Simulation summary

formula	symmetry	system	observed	theory	volume [Å³ per atom]
cubic lanthanum aluminate	Pm$\bar{3}$m	-2% isotropic strain within the (111) plane	unstrained LaAlO3 (Pm-3m): volume 11.11 Å³/atom (diffraction)	DFT-r2SCAN	11